Computed values

cubic Al₂PdLi in Fm3̄m
functional: PBE
remark: without LO-TO splitting
maximum zone-center phonon frequency (no LO-TO splitting): 419 1/cm

cubic sodium monoxide in Pn3̄m
functional: MACE-MPA-0 (machine-learned potential)
remark: without LO-TO splitting
maximum zone-center phonon frequency (no LO-TO splitting): 436 1/cm

tetragonal Al₅CuMoW in P4/mmm
functional: EAM (force field)
remark: without LO-TO splitting
maximum zone-center phonon frequency (no LO-TO splitting): 289 1/cm

rock-salt scandium(III) nitride in Fm3̄m
functional: LDA
remark: without LO-TO splitting
maximum zone-center phonon frequency (no LO-TO splitting): 315 1/cm
experimental value: ScN (Fm-3m): highest zone-centre phonon 340.7 cm⁻¹ (film, spectroscopic ellipsometry)

indium(II) selenide, sheet, +0.5% biaxial strain in its plane
functional: PBE
remark: without LO-TO splitting
maximum zone-center phonon frequency (no LO-TO splitting): 216 1/cm

anatase titanium(IV) oxide in I4₁/amd, -0.75% uniaxial strain along [001]
functional: GFN1-xTB (tight binding)
remark: without LO-TO splitting
maximum zone-center phonon frequency (no LO-TO splitting): 534 1/cm
experimental value: unstrained TiO2 (anatase, I41/amd): highest zone-centre phonon 639 cm⁻¹ (powder, Raman)

AgAlGe in F-43m
functional: r2SCAN
remark: without LO-TO splitting
maximum zone-center phonon frequency (no LO-TO splitting): 226 1/cm

cubic In₄Sb₃P in P4̄3m, +1.5% uniaxial strain along [110]
functional: r2SCAN
remark: without LO-TO splitting
maximum zone-center phonon frequency (no LO-TO splitting): 275 1/cm

trigonal B₂AsSb in P3m1
functional: r2SCAN+rVV10
remark: without LO-TO splitting
maximum zone-center phonon frequency (no LO-TO splitting): 677 1/cm

TaVN2 in Pmm2, -1% uniaxial strain along [100]
functional: PBE
remark: without LO-TO splitting
maximum zone-center phonon frequency (no LO-TO splitting): 630 1/cm

tetragonal HfCaO₂S in P4/mmm
functional: PBE
remark: without LO-TO splitting
maximum zone-center phonon frequency (no LO-TO splitting): 529 1/cm

tetragonal SnGeO₄ in I4̄m2, +1.2% uniaxial strain along [001]
functional: PBE
remark: without LO-TO splitting
maximum zone-center phonon frequency (no LO-TO splitting): 757 1/cm

gallium mononitride, -1.5% biaxial strain in the (11-20) plane
functional: PBE+D3
remark: without LO-TO splitting
maximum zone-center phonon frequency (no LO-TO splitting): 693 1/cm
experimental value: unstrained GaN (P63mc): highest zone-centre phonon 692 cm⁻¹ (300 K, inelastic x-ray scattering)

Ge₂SSe, sheet
functional: PBEsol
remark: without LO-TO splitting
maximum zone-center phonon frequency (no LO-TO splitting): 312 1/cm

tetragonal In₂AsP in P4̄m2
functional: PBE
remark: without LO-TO splitting
maximum zone-center phonon frequency (no LO-TO splitting): 279 1/cm

L12 Co₃Ti in Pm3̄m
functional: MACE-MPA-0 (machine-learned potential)
remark: without LO-TO splitting
maximum zone-center phonon frequency (no LO-TO splitting): 282 1/cm

hcp gold in P6₃/mmc, +1.6% biaxial strain in the (11-20) plane, other dimensions held
functional: PBE
remark: without LO-TO splitting
maximum zone-center phonon frequency (no LO-TO splitting): 117 1/cm

PtNi3GeSi3 in Pm
functional: SevenNet-0 (machine-learned potential)
remark: without LO-TO splitting
maximum zone-center phonon frequency (no LO-TO splitting): 359 1/cm

rhombohedral NbNaN₂ in R3̄m
functional: PBEsol
remark: without LO-TO splitting
maximum zone-center phonon frequency (no LO-TO splitting): 649 1/cm

tetragonal Cs₂ClBr in P4/mmm
functional: PBEsol
remark: without LO-TO splitting
maximum zone-center phonon frequency (no LO-TO splitting): 122 1/cm

hexagonal Mo₂TiN₃ in P6₃/mmc
functional: PBE
remark: without LO-TO splitting
maximum zone-center phonon frequency (no LO-TO splitting): 595 1/cm

monoclinic SnW₂NbSi₅ in Cm
functional: PET-OMat-S (machine-learned potential)
remark: without LO-TO splitting
maximum zone-center phonon frequency (no LO-TO splitting): 393 1/cm

InGaP2 in P3m1, +0.8% biaxial strain in the (0001) plane
functional: GFN1-xTB (tight binding)
remark: without LO-TO splitting
maximum zone-center phonon frequency (no LO-TO splitting): 336 1/cm
experimental value: unstrained InGaP2 (alloy, F-43m): highest zone-centre phonon 372 cm⁻¹ (infrared transmission)

PtNiSi in F-43m
functional: SevenNet-0 (machine-learned potential)
remark: without LO-TO splitting
maximum zone-center phonon frequency (no LO-TO splitting): 333 1/cm

KLaTi2O6 in Amm2, +1% biaxial strain in the (001) plane, other dimensions held
functional: PBEsol
remark: without LO-TO splitting
maximum zone-center phonon frequency (no LO-TO splitting): 701 1/cm

CsCl-type AgLi in Pm3̄m, +2% uniaxial strain along [110]
functional: vdW-DF-C09
remark: without LO-TO splitting
maximum zone-center phonon frequency (no LO-TO splitting): 382 1/cm

trigonal ZnMgO₂ in P3m1, +1% biaxial strain in the (0001) plane
functional: MACE-MPA-0 (machine-learned potential)
remark: without LO-TO splitting
maximum zone-center phonon frequency (no LO-TO splitting): 497 1/cm

tetragonal lithium indate in I4₁/amd, -2% uniaxial strain along [001]
functional: PBEsol
remark: without LO-TO splitting
maximum zone-center phonon frequency (no LO-TO splitting): 528 1/cm

monoclinic Cd₄CaBaSb₄ in P2/m
functional: PET-OMat-S (machine-learned potential)
remark: without LO-TO splitting
maximum zone-center phonon frequency (no LO-TO splitting): 142 1/cm

orthorhombic Cu₆WZr in Pmm2
functional: EAM (force field)
remark: without LO-TO splitting
maximum zone-center phonon frequency (no LO-TO splitting): 284 1/cm

FeRhPdAl in Pmmm
functional: MACE-MPA-0 (machine-learned potential)
remark: not the ground state; without LO-TO splitting
maximum zone-center phonon frequency (no LO-TO splitting): 270 1/cm

tetragonal TaHfC₂ in P4/mmm
functional: PET-OMAD-S (machine-learned potential)
remark: without LO-TO splitting
maximum zone-center phonon frequency (no LO-TO splitting): 633 1/cm